Q: What does PBEsol give for Na4PbO3 (Cc, monoclinic)?
A: The calculated band gap is 2.10 eV.

Task: estimate the PBE result for PbZn2S2Se (P3m1, trigonal) (on the lattice of HgZn2S2Se).
Answer: mean electron effective mass 0.78 m_e

Task: estimate the r2SCAN result for NbWO4 (Cmmm).
Answer: formation energy -2.35 eV/atom

Task: estimate the optB88-vdW result for ordered GaTe0.125Se0.875 (P3m1, trigonal) (-0.8% biaxial strain in the (0001) plane).
Answer: calculated smallest direct gap 0.455 eV

Q: What does MS2 give for Hf2Nb3 (Fmmm, orthorhombic) (+1.5% biaxial strain in the (100) plane, other dimensions held)?
A: The density of states within about 0.2 eV of the Fermi level is 1.593 states/eV per atom.

Task: estimate the PBE result for Ga5AlP3As3 (Pmm2) (+2% uniaxial strain along [001]).
Answer: hole mass (harmonic mean over directions) 0.168 m_e

Q: What does LDA give for Cd2Zn6S6TeSe (Pm) (+3% biaxial strain in the (100) plane)?
A: The calculated smallest direct gap is 0.308 eV.

Task: estimate the PBEsol result for spinel ZnCo2S4 (+2% uniaxial strain along [001]).
Answer: calculated smallest direct gap 0.624 eV

Task: estimate the PW91 result for ordered ZnSn0.5Si0.5O3 (R3, rhombohedral) (+1.2% biaxial strain in the (0001) plane).
Answer: calculated smallest direct gap 2.451 eV

Task: estimate the r2SCAN+D3(BJ) result for ordered MoSe1.5Te0.5 (Imm2, orthorhombic) (+1.5% biaxial strain in the (010) plane).
Answer: volume 22.2 Å³/atom

Q: What does PBE+D3(BJ) give for MgGeN2 (P3m1, trigonal) (+3% biaxial strain in the (0001) plane) (remark: doubtful: the gap is so narrow that the bands may be crossed or inverted)?
A: The calculated smallest direct gap is 0.021 eV.
Experimentally, MgGeN2 (Pna21) has a band gap of 4.28 eV (film, optical transmittance).

Q: What does PBEsol give for GaAl5P3As3 (P3m1)?
A: The mean electron effective mass is 0.33 m_e.

Task: estimate the PBE result for Hf2Si2PI (P4mm).
Answer: elastic constant C44 34.04 GPa

Task: estimate the HSEsol result for KCd4P3 (R-3m, rhombohedral).
Answer: calculated smallest direct gap 0.535 eV

Task: estimate the PBE result for ordered Mg0.25Cd0.5Hg0.25Se (Amm2, orthorhombic).
Answer: bulk modulus 44 GPa

Q: What does PET-MAD-S 1.6 (machine-learned potential) give for CaCO3 (Pnma, orthorhombic) (+1% uniaxial strain along [001])?
A: The volume is 12.5 Å³/atom.
In experiments on unstrained CaCO3 (Pnma), the volume is 11.35 Å³/atom (diffraction).

Task: estimate the GFN1-xTB (tight binding) result for HfV5CN5 (P3m1, trigonal) (remark: doubtful: it relaxed to a cell whose proportions differ from the given one's by over 8%).
Answer: volume 8.9 Å³/atom

Task: estimate the PBEsol result for ordered PtPdGe0.5Si1.5 (Pm, monoclinic) (+1.5% shear strain between [100] and [010]).
Answer: density of states within about 0.2 eV of the Fermi level 0.246 states/eV per atom, energy relative to the unstrained cell 0.814 meV/atom and shear stress 1.164 GPa

Q: What does r2SCAN give for TiV3O8 (Cm, monoclinic) (-3.6% biaxial strain in the (001) plane, other dimensions held)?
A: The density of states within about 0.4 eV of the Fermi level is 0.245 states/eV per atom, the spin polarisation near the Fermi level is 99.59 %, the largest spin moment on one atom is 1.181 μB, the energy relative to the unstrained cell is 49.51 meV/atom and the mean in-plane stress, positive in tension is -20.17 GPa.

Task: estimate the LDA result for ordered Sc0.5In0.5N (C2/m, monoclinic) (-1% biaxial strain in the (001) plane).
Answer: mean electron effective mass 0.42 m_e

Q: What does PBEsol give for Cs2LiInCl4 (P4mm, tetragonal)?
A: The mean electron effective mass is 0.57 m_e.

Task: estimate the PBEsol result for BaVSb2 (I4/mmm, tetragonal).
Answer: formation energy -0.46 eV/atom

Task: estimate the r2SCAN result for cubic perovskite BaSnO3.
Answer: calculated band gap 1.55 eV
When it is measured, the band gap is 3.1 eV (perovskite).

Q: What does PBE give for a 2D sheet of In3SbSe6 (remark: doubtful)?
A: The ionization energy is 5.92 eV.

Q: What does PBE give for Ru2NbVN4 (Cm) (+1.2% biaxial strain in the (001) plane)?
A: The lattice constant a is 5.825 Å, the lattice constant b is 5.615 Å, the lattice constant c is 5.662 Å, the density is 8.221 g/cm³, the mean distance to the nearest neighbour is 2.061 Å and the shortest distance from Ru to its first shell of neighbours is 2.029 Å.

Q: What does r2SCAN give for Ag3Au (Cmmm) (on the lattice of Ag3In) (remark: doubtful)?
A: The mean Fermi velocity is 13.60 10⁵ m/s.

Task: estimate the MS2 result for Ag3AsS3 (R3c, rhombohedral).
Answer: mean electron effective mass 0.46 m_e

Task: estimate the PBE result for KSrHfBiO6 (F-43m) (-1.5% biaxial strain in the (111) plane).
Answer: energy relative to the unstrained cell 5.264 meV/atom and mean in-plane stress, positive in tension -3.810 GPa

Task: estimate the PBE result for KLaTi2O6 (Amm2, orthorhombic) (remark: without LO-TO splitting).
Answer: highest zone-center phonon frequency 709 cm-1

Task: estimate the SCAN result for a 2D sheet of HfSSe (-0.8% uniaxial strain along a shortest lattice vector).
Answer: calculated band gap 0.86 eV

Q: What does HSE06 give for CoHfO3 (R-3)?
A: The net magnetic moment is 0.60 μB/atom.

Task: estimate the PBE+D3(BJ) result for Ta2NiS5 (Cmcm, orthorhombic) (+0.5% biaxial strain in the (010) plane).
Answer: longest distance from S to its first shell of neighbours 2.535 Å and strain normal to the (010) plane -0.316 %